First-principles data

MACE-MPA-0 (machine-learned potential) gives rhombohedral Li2NbBiO6 (R-3) a formation energy of -2.0 eV per atom.
LDA predicts that orthorhombic Ba8Bi2AsP (Amm2) (remark: doubtful: it includes the strain energy of another functional's geometry) has a formation energy of -0.8 eV per atom.
r2SCAN gives SnPtS2Se2 (Pm) (remark: doubtful: it includes the strain energy of another functional's geometry) a formation energy of -0.5 eV per atom.
PET-MAD-S 1.6 (machine-learned potential) gives Al4AsP2Sb (Amm2) a formation energy of -0.5 eV per atom.
r2SCAN gives orthorhombic K2AgBi (Cmcm) (remark: doubtful: it includes the strain energy of another functional's geometry) a formation energy of -0.4 eV per atom.
PBE predicts that monoclinic Ti3CuAl2 (P2/m) has a formation energy of -0.3 eV per atom.
PBE+D3(BJ) predicts that a sheet of Zr2Sn2S5Se3 (Pm) (1 layer) has a formation energy of -0.9 eV per atom.
LDA predicts that monoclinic ordered Sc0.5In0.5N (P2/m) (remark: doubtful: it includes the strain energy of another functional's geometry) has a formation energy of -1.2 eV per atom.
PBEsol gives rhombohedral ordered Hf0.5Zr0.5C (R-3m) a formation energy of -1.0 eV per atom.
LDA predicts that rhombohedral GeBi2Te4 (R-3m) (remark: doubtful: it includes the strain energy of another functional's geometry) has a formation energy of -0.2 eV per atom. In the lab, it shows a formation enthalpy of -114 kJ/mol.
r2SCAN gives Na12Zn2SeS7 (P3m1) a formation energy of -1.3 eV per atom.
PET-MAD-S 1.6 (machine-learned potential) predicts that monoclinic Ge8S4Te3Se (Cm) (remark: doubtful: it includes the strain energy of another functional's geometry) has a formation energy of -0.1 eV per atom.
PBEsol gives MgInAlO4 (R3m) a formation energy of -2.5 eV per atom.
PBE predicts that tetragonal AlTaO4 (I41md) has a formation energy of -2.9 eV per atom.
vdW-DF-cx predicts that tetragonal YInN2 (P4/mmm) (remark: doubtful: it includes the strain energy of another functional's geometry) has a formation energy of -1.1 eV per atom.
PET-OMat-S (machine-learned potential) gives TiHfCN (P4/mmm) a formation energy of -1.4 eV per atom.
PBE predicts that orthorhombic IrPt2NiAl4 (Pmm2) (remark: doubtful: it includes the strain energy of another functional's geometry) has a formation energy of -0.8 eV per atom.
PET-OMat-S (machine-learned potential) predicts that TaW2Si6 (C2/m) has a formation energy of -0.4 eV per atom.
PBE predicts that theta-TaN (P-6m2) (remark: doubtful: it includes the strain energy of another functional's geometry) has a formation energy of -1.1 eV per atom. In experiments on TaN (phase not stated), the formation enthalpy is -58.2 kcal/mol (298 K).
PBE+D3(BJ) predicts that a sheet of NbSnS2Se2 (Cm) (1 layer) has a formation energy of -0.5 eV per atom.
PBE+D3(BJ) gives rhombohedral ordered Si0.5Ge2.5N4 (R-3m) (remark: doubtful: it includes the strain energy of another functional's geometry) a formation energy of -0.3 eV per atom.
PBE predicts that rocksalt LaSb (Fm-3m) has a formation energy of -1.3 eV per atom. In experiments on LaSb (Fm-3m), the formation enthalpy is -261.1 kJ/mol, or -1.353 eV/atom (300 K, direct-reaction isoperibol calorimetry).
PBE predicts that Ge4SnSiN8 (P1) has a formation energy of 0.0 eV per atom.
PBEsol predicts that cubic V4Fe4Bi3As (P-43m) has a formation energy of 0.0 eV per atom.
revTPSS predicts that tetragonal Mg8SnSi2Ge (I4/mmm) (remark: doubtful: it includes the strain energy of another functional's geometry) has a formation energy of -0.2 eV per atom.
MACE-MPA-0 (machine-learned potential) gives GaAl6N7 (R3m) a formation energy of -1.3 eV per atom.
PBE predicts that wurtzite BN (remark: doubtful: it includes the strain energy of another functional's geometry) has a formation energy of -1.2 eV per atom. Experimentally, BN (P63mc) has a formation enthalpy of -262 kJ/mol, or -1.36 eV/atom (w-BN (wurtzitic), 298 K, derived from measured w-BN to h-BN transformation enthalpy, differential scanning calorimetry).
LDA gives Zn6P3IBr2 (P31m) a formation energy of -0.3 eV per atom.
LDA gives trigonal Sn3SeTe2 (P-3m1) (remark: doubtful: it includes the strain energy of another functional's geometry) a formation energy of -0.3 eV per atom.
PBE gives monoclinic OsSbSe (P21/c) (remark: doubtful: it includes the strain energy of another functional's geometry) a formation energy of -0.2 eV per atom.
PBE gives orthorhombic AlB3N2As2 (Imm2) a formation energy of 0.0 eV per atom.
RPBE predicts that orthorhombic Sn3Ge3Se3Te2S (Amm2) (remark: doubtful: it includes the strain energy of another functional's geometry) has a formation energy of -0.2 eV per atom.